Task: estimate the HSE06 hybrid DFT result for MoHf3SSe5Te2 (Pm).
Answer: computed bandgap energy 0.00 eV

Task: estimate the HSE06 hybrid DFT result for GaIn4P4As (I-4m2).
Answer: computed bandgap energy 1.23 eV

Q: What does HSE06 hybrid DFT give for the hafnium zirconium tin telluride HfZrSn2Te8 (I-4m2)?
A: The computed bandgap energy is 0.00 eV.

Task: estimate the HSE12 result for MAX-phase niobium gallium carbide.
Answer: computed bandgap energy 0.00 eV

Q: What does DFT (PBEsol) give for zinc silicon nitride (P3m1) (at a pressure of 9 GPa)?
A: The computed bandgap energy is 0.99 eV.

Task: estimate the rMS-RPBEl result for the Mo-Al compound MoAl (P4/mmm).
Answer: computed bandgap energy 0.00 eV

Q: What does HSE06 hybrid DFT give for the Be-Cd-Pb-Bi compound BeCdPb2Bi4 (I-4)?
A: The computed bandgap energy is 0.00 eV.

Q: What does PBE0 give for BaS3 (P-421m)?
A: The computed bandgap energy is 3.17 eV.
Experimentally, BaS3 (P-421m) has an optical gap of 2.6 eV (give or take 0.1, at room temperature, from a Tauc plot of transmittance, on a polycrystalline film).

Q: What does HSE06 hybrid DFT give for Zn2Hg2Se3Te (Pm)?
A: The computed bandgap energy is 0.75 eV.

Q: What does DFT (PBEsol) give for Sc6YBiO12 (R-3)?
A: The computed bandgap energy is 2.69 eV.

Q: What does HSE06 hybrid DFT give for RbLiCd3O4 (Cm)?
A: The computed bandgap energy is 2.09 eV.

Task: estimate the DFT-LDA result for the scandium palladium phosphide ScPdP (F-43m) (lattice parameters set to ScPdAs values).
Answer: computed bandgap energy 0.60 eV

Q: What does DFT-LDA give for the strontium lanthanum copper silicide SrLaCu4Si4 (Cmmm)?
A: The computed bandgap energy is 0.00 eV.

Q: What does HSE06+D3(BJ) give for HfPbSe3Te (P3m1) (+1.6% biaxial strain in the (0001) plane)?
A: The computed bandgap energy is 0.00 eV.

Task: estimate the DFT-LDA result for the lithium yttrium sulfide LiYS2 (P-3m1).
Answer: computed bandgap energy 1.77 eV

Task: estimate the HSE06 hybrid DFT result for the calcium tin lead telluride CaSnPbTe3 (Imm2).
Answer: computed bandgap energy 1.29 eV

Task: estimate the MN12-SX result for 1T-hafnium disulfide (at a pressure of 8 GPa).
Answer: computed bandgap energy 1.19 eV
In the lab, HfS2 (P-3m1) at ambient pressure shows a band gap of 2.02 eV (300 K, transmittance and thermoreflectance).

Task: estimate the r2SCAN meta-GGA result for the Mg-Y-Ni compound MgY2Ni (Cmmm).
Answer: computed bandgap energy 0.00 eV

Q: What does DFT (PBEsol) give for the magnesium zinc oxide MgZn2O3 (Imm2)?
A: The computed bandgap energy is 1.41 eV.
Measurements on MgZn2O3 (alloy, P63mc) find a band gap of 3.99 eV (film, optical transmission).

Q: What does HSE06 hybrid DFT give for Nb3CrC4 (Pm-3m) (+1% biaxial strain in the (001) plane)?
A: The computed bandgap energy is 0.00 eV.

Q: What does PBEsol+SOC give for Al2In2P3As (R3m)?
A: The computed bandgap energy is 0.78 eV.

Task: estimate the DD-r²SCANH result for Pb2Sn2S2TeSe (Pm).
Answer: computed bandgap energy 1.11 eV

Q: What does HSE06 hybrid DFT give for La2Bi (I4/mmm)?
A: The computed bandgap energy is 0.00 eV.

Task: estimate the HSE06 hybrid DFT result for GaBP2 (R3m) (+1.5% biaxial strain in the (10-10) plane, other dimensions held).
Answer: computed bandgap energy 1.12 eV

Q: What does HSE06 hybrid DFT give for the Mn-Ga-Al compound MnGa2Al6 (P-62m)?
A: The computed bandgap energy is 0.00 eV.

Task: estimate the DD-RSH-CAM result for the strontium aluminum gallium selenide SrAlGaSe4 (Ama2) (lattice parameters set to BaAlGaSe4 values).
Answer: computed bandgap energy 4.17 eV

Q: What does HSE06 hybrid DFT give for wurtzite BeO (P63mc) (-1% uniaxial strain along [11-20])?
A: The computed bandgap energy is 9.59 eV.
Experimentally, unstrained BeO (wurtzite, P63mc) has a band gap of 10.59 eV.

Task: estimate the HSE12s result for LaYIr2B2N2 (P4mm).
Answer: computed bandgap energy 0.00 eV

Task: estimate the HSE06 hybrid DFT result for B7NSb6 (R3).
Answer: computed bandgap energy 1.75 eV

Q: What does HSE12s give for the Ta-Ir-Rh-In compound TaIrRhIn (I-4m2)?
A: The computed bandgap energy is 0.00 eV.

Q: What does TASK give for GeSi7 (Cm) (lattice parameters set to SnSi7 values)?
A: The computed bandgap energy is 1.09 eV.

Q: What does SCAN give for BeZnTe2 (P-4m2) (+1.5% uniaxial strain along [001])?
A: The computed bandgap energy is 1.90 eV.